First-principles data

Calculations on Ti2PdNiZn2In2 [P-4m2] with HISS yield an average volume per atom of 16 Å³/atom. Calculations on yttrium(III) selenide [#166] with HSE06+D3 yield an average volume per atom of 29 Å³/atom. Calculations on CoKO$_{2}$ [#129] ((001) biaxial strain, ε = +1%) with hybrid DFT (HSE06) (remark: not the ground state) yield an average volume per atom of 15 Å³/atom. As measured, unstrained CoKO2 (P4/nmm) has a volume of 14.36 Å³/atom (diffraction). Calculations on ordered Sr$_{0.5}$Ca$_{0.5}$O [#141] (under uniaxial strain of +3% in the [110] direction) with DFT (r2SCAN) yield an average volume per atom of 16 Å³/atom. Calculations on Sc4PS4 [I4/m] with hybrid DFT (HSE06) yield an average volume per atom of 20 Å³/atom. Calculations on Sr2CaBN3 [P4/mmm] with BEEF-vdW yield an average volume per atom of 17 Å³/atom. Calculations on Ag$_{2}$CsNaSe$_{2}$ [#164] with PBEsol+D3 yield an average volume per atom of 25 Å³/atom. With DFT (LDA), we obtain for AgAl$_{4}$Pd$_{5}$ [#123] an average volume per atom of 14 Å³/atom. Calculations on Cu$_{2}$O$_{3}$Sr [#59] (under uniaxial strain of -1.5% in the [001] direction) with BEEF-vdW yield an average volume per atom of 14 Å³/atom. Calculations on VGaFe2 [P4/mmm] with r2SCAN-L yield an average volume per atom of 12 Å³/atom. Calculations on Nowotny–Juza AsCdLi with PET-OMAD-S (machine-learned potential) yield an average volume per atom of 20 Å³/atom. Calculations on Ag$_{2}$Cs$_{2}$Te$_{4}$Ti [#21] with DFT (PBEsol) yield an average volume per atom of 34 Å³/atom.